- NCl [P$\bar{1}$]: LDA calculated direct band gap 2.660 eV
- V3SeS [Cmcm]: BEEF-vdW formation energy -0.6 eV per atom
- rock-salt CdS [Fm-3m], at 7.5 GPa: r2SCAN+SOC calculated VBM–CBM gap 0.7 eV [experiment: CdS (P63mc) at ambient pressure: band gap 2.41 eV]
- Al2LuYO6 [P-3m1, trigonal]: vdW-DF-C09 calculated direct band gap 3.931 eV
- Sr$_3$Ir$_7$Cu$_2$ intermetallic [R$\bar{3}$m], at 2.5 GPa: r²SCAN average volume per atom 18 Å³ per atom
- lead metastannate (PbSnO$_3$) [R3c]: r²SCAN average volume per atom 14 Å³ per atom [experiment: PbSnO3 (Fd-3m): volume 15.39 Å³/atom (diffraction)]
- MgAl$_2$SnO$_6$ (magnesium aluminum tin oxide) [P$\bar{3}$m1]: HSE06 calculated VBM–CBM gap 1.5 eV
- CSi$_7$ [P$\bar{4}$m2], -1.5% uniaxial strain along [110]: r²SCAN lattice constant a 3.629 Å, c-axis lattice parameter 10.47 Å, volumetric mass density 2.513 g/cc, mean NN distance 2.211 Å, min. C–1NN distance 2.068 Å, longest C bond length in the first coordination shell 2.068 Å